Simulation summary

Calculations on Ca3Cu2Pt2Si4 in Immm, orthorhombic with DFT-r2SCAN yield an energy above the lowest-energy combination of other phases of 36 meV atom⁻¹.

Calculations on AuCdI3 in Fddd, orthorhombic with DFT-PBE yield a volume per atom of 112 Å³/atom.

With r2SCAN+U, we obtain for Mn3Nb6O11 in P-3m1, trigonal (remark: the magnetic order is undecided) a maximum local magnetic moment of 4.21 μB, a volume magnetization μ0M of 0.00 T and an E(lowest non-FM order) − E(FM) of -29 meV per magnetic atom.

Calculations on Ba2BiLaO6 in C2/m, monoclinic with DFT-r2SCAN yield a density ρ of 7.00 g/cm3, an energy above the lowest-energy combination of other phases of -65 meV atom⁻¹ and a cohesive energy (E_coh) of 5.33 eV per atom.

Calculations on LaMnO4Sr in I4mm, tetragonal with r2SCAN+U+rVV10 yield a volume per atom of 13 Å³/atom.

In the lab, OPb (phase not stated) shows a density of 9.5 g/cm³ (given as relative density). Calculations on OPb in R3m, rhombohedral with optB86b-vdW yield a density ρ of 10.08 g/cm3 and an energy above the lowest-energy combination of other phases of 131 meV atom⁻¹.

Calculations on Li6Zr2O7 in C2/c with diffusion Monte Carlo on cohesion (with LDA's fixed nodes) yield a cohesive energy E_coh from diffusion quantum Monte Carlo of 5.54 eV per atom.

With DFT-r2SCAN, we obtain for NbO4Rh in P-421m, tetragonal a volume per atom of 11 Å³/atom.

Calculations on I2N2O6 in C2, monoclinic with r2SCAN+D4 yield a density ρ of 3.02 g/cm3 and an energy above the lowest-energy combination of other phases of 83 meV atom⁻¹.

Calculations on ILaRu in P-3m1, trigonal with r2SCAN+rVV10 yield a formation energy from the elements of -0.9 eV per atom.

Experimentally, Cl3Cr (hexagonal) has a density of 2.87 g/cm³ (298 K). Calculations on monoclinic Cl3Cr with r2SCAN+U yield a density ρ of 2.78 g/cm3 and an energy above the lowest-energy combination of other phases of -287 meV atom⁻¹.

Calculations on BrCl2Sc2 in C2/m, monoclinic with DFT-HSE06 yield a theoretical Eg (direct) of 1.10 eV.

As measured, O2Si (amorphous) has a band gap of 8.9 eV (approximate). With DD-r2SCANH, we obtain for O2Si in Cmc21, orthorhombic a theoretical energy gap of 11.1 eV.

Calculations on BiBr6Cs3 in I4/m, tetragonal with r2SCAN+rVV10 yield a volume per atom of 44 Å³/atom.

With a fit to the RPA's screening (on r2SCAN's bands), we obtain for P2S4Se2Sn in P1, triclinic an inverse screening length of 1.23 Å⁻¹.

Experiment gives Cl3CsNi (P63/mmc) a volume of 25.93 Å³/atom (100 K, diffraction). With r2SCAN+U+rVV10, we obtain for Cl3CsNi in P63/mmc, hexagonal a volume per atom of 26 Å³/atom.